1. Al2AsSb [P-4m2]: TPSS calculated lowest direct bandgap 0.815 eV
2. CdSnO3 [C2/m]: LDA+U calculated lowest direct bandgap 0.822 eV; vs experiment: CdSnO3 (Pnma): band gap 3.0 eV (powder)
3. InAl2N3 [Cmc21], -2% biaxial strain in the (001) plane: PBE0@PBE calculated lowest direct bandgap 4.288 eV
4. SnSiO4 [Cc]: HSE06 calculated lowest direct bandgap 4.584 eV
5. LuGa2AlSe6 [R3]: HSE06@PBE (remark: doubtful: the step to a band edge, which was taken from another method's bands, may not hold here) calculated lowest direct bandgap 0.889 eV
6. CdHgTe2 [P3m1]: LDA calculated lowest direct bandgap 0.207 eV
7. Cs2PbGeI6 [P4/mmm], at 1.5 GPa: AM05 calculated lowest direct bandgap 0.565 eV
8. TiO2 [P4_2/nmc], on the lattice of HfO2: PBE0 calculated lowest direct bandgap 4.347 eV; vs experiment: unstrained TiO2 (anatase, I41/amd): smallest direct gap 3.5 eV
9. monoclinic WO3 [P2_1/c]: HSE06@PBE calculated lowest direct bandgap 3.352 eV; vs experiment: smallest direct gap 3.5 eV (direct optical gap, photoelectrochemical)
10. matlockite (PbFCl) [P4/nmm], at 2 GPa: PBE0 calculated lowest direct bandgap 5.383 eV; vs experiment: PbFCl (P4/nmm) at ambient pressure: band gap 5.2 eV (single crystal, reflection spectroscopy)
11. SiSSe [P3m1], +0.75% shear strain between [1-100] and [0001]: GW (G0W0 from PBE) calculated lowest direct bandgap 2.287 eV
12. Na3AlCSe [Ima2], +2% biaxial strain in the (001) plane, other dimensions held: PBEsol calculated lowest direct bandgap 0.828 eV
13. Ga4PAs3 [Amm2], +3% biaxial strain in the (001) plane: GW (G0W0 from PBE) calculated lowest direct bandgap 1.017 eV; vs experiment: Ga4PAs3 (alloy, F-43m): band gap 1.72 eV (film, photoluminescence)
14. rock-salt CsCl, -1% biaxial strain in the (001) plane: GLLB-SC calculated lowest direct bandgap 9.479 eV; vs experiment: unstrained CsCl (Pm-3m): band gap 8.3 eV
15. Hf2ZrTiO8 [P-42m], -1.5% biaxial strain in the (001) plane: LDA+U calculated lowest direct bandgap 3.629 eV
16. Al8P7As [Cm]: HSE06 calculated lowest direct bandgap 2.248 eV
17. InBN2 [R3m]: HSE06@PBE calculated lowest direct bandgap 1.919 eV
18. Sc2InAlN4 [P2/m], +5.4% shear strain between [100] and [010]: r2SCAN calculated lowest direct bandgap 1.883 eV
19. SnSe, sheet, +0.75% biaxial strain in its plane: HSEsol calculated lowest direct bandgap 1.393 eV
20. MoS2, sheet: HSE06 calculated lowest direct bandgap 2.224 eV
21. Sc2P2SeS3Te2, sheet: HSE06 calculated lowest direct bandgap 1.696 eV
22. MgPbSSe [P3m1]: PBEsol calculated lowest direct bandgap 1.688 eV
23. BiPF10 [P-1], +2% biaxial strain in the (010) plane: HSE06@PBE calculated lowest direct bandgap 3.930 eV
24. SnZnSe2, sheet, on the lattice of SnZnS2: HSE06@PBE calculated lowest direct bandgap 2.101 eV